1. monoclinic Hg₂As₃Cl (C2/c, no. 15): DFT (r2SCAN) V/N 25.4 Å3/atom
2. trigonal Rb₂LiLu(BO₃)₂ (P3̄m1, no. 164): hybrid DFT (HSE06) V/N 13.2 Å3/atom
3. PaScOs2 (Fm-3m): DFT (r2SCAN) V/N 18.7 Å3/atom
4. claudetite (As₂O₃) (P2₁/c, no. 14): HSE06+D3 V/N 15.2 Å3/atom; vs experiment: volume = 16.25 Å³/atom (100 K, diffraction)
5. monoclinic BeAuF₅ (C2/c, no. 15): r²SCAN+rVV10 V/N 11.8 Å3/atom
6. orthorhombic Cu₃PSe₄ (Pmn2₁, no. 31): r²SCAN+D3 V/N 20.0 Å3/atom; vs experiment: volume = 20.39 Å³/atom (diffraction)
7. Cs2PtH6 (Fm-3m): DFT (r2SCAN) V/N 20.1 Å3/atom
8. tetragonal PbIBr (I4/m, no. 87): r²SCAN+rVV10 V/N 44.3 Å3/atom
9. tetragonal Na₃Ag₄Te₄ (P4mm, no. 99): r²SCAN+rVV10 V/N 26.5 Å3/atom
10. MnFe2O4 (R3m): DFT (r2SCAN) V/N 10.7 Å3/atom; vs experiment: MnFe2O4 (Fd-3m): volume = 10.96 Å³/atom (diffraction)
11. tetragonal Na₂TlTaTe₄ (I4̄2m, no. 121): r²SCAN+rVV10 V/N 32.8 Å3/atom
12. tetragonal GdFeSi (P4/nmm, no. 129): DFT (r2SCAN) V/N 18.5 Å3/atom
13. Na3CuFe2O6 (C2/m): r²SCAN+U V/N 10.7 Å3/atom
14. rhombohedral Nb₂Ni₃Be₁₂Ga₂ (R3̄m, no. 166): DFT (r2SCAN) V/N 10.1 Å3/atom
15. trigonal CeScS₂ (P3̄m1, no. 164): DFT-PBE V/N 20.9 Å3/atom
16. BaMn2OS2 (P4/mmm): r²SCAN+rVV10 V/N 18.9 Å3/atom
17. monoclinic (PCl₃)(BrCl) (Cm, no. 8): r²SCAN+D4 V/N 29.9 Å3/atom
18. tetragonal La₃MnON₄ (I4/mcm, no. 140): DFT-PBE V/N 14.6 Å3/atom
19. trigonal BaV₃S₆I₂ (P321, no. 150): DFT (r2SCAN) V/N 29.7 Å3/atom
20. Sr2BN2H (R-3m): DFT (r2SCAN) V/N 18.6 Å3/atom
21. trigonal Cs₂TeO₃ (P3̄, no. 147): DFT-PBE V/N 28.1 Å3/atom
22. orthorhombic LaLuO₃, non-spin-polarized: DFT (r2SCAN) V/N 14.6 Å3/atom
23. tetragonal ThCoAl₂P (I4mm, no. 107): DFT (r2SCAN) V/N 17.4 Å3/atom
24. hexagonal KSnSb (P6₃mc, no. 186): DFT-PBE V/N 38.2 Å3/atom; vs experiment: volume = 35.89 Å³/atom (diffraction)
25. orthorhombic K₂AgTaSe₄ (Fddd, no. 70): r²SCAN+rVV10 V/N 30.4 Å3/atom
26. rhombohedral LaCeTeF₄ (R3m, no. 160): r²SCAN+U V/N 17.9 Å3/atom
27. tetragonal RbAuS₂ (P4/mbm, no. 127): DFT (r2SCAN) V/N 26.8 Å3/atom
28. hexagonal LuPtPb (P6̄2m, no. 189): DFT (r2SCAN) V/N 21.8 Å3/atom
29. cubic double perovskite Sr₂MnMoO₆ (Fm3̄m, no. 225): r²SCAN+U V/N 12.9 Å3/atom; vs experiment: Sr2MnMoO6 (P21/c): volume = 12.81 Å³/atom (diffraction)
30. cubic Tl₃VS₄ (I4̄3m, no. 217): DFT (r2SCAN) V/N 27.3 Å3/atom; vs experiment: volume = 26.41 Å³/atom (diffraction)
31. cubic Y₃Co₃Fe₂O₁₂ (Ia3̄d, no. 230): r²SCAN+U V/N 11.8 Å3/atom
32. orthorhombic MgH₂SO₄F₂ (Pnma, no. 62): HSE06+D3 V/N 11.6 Å3/atom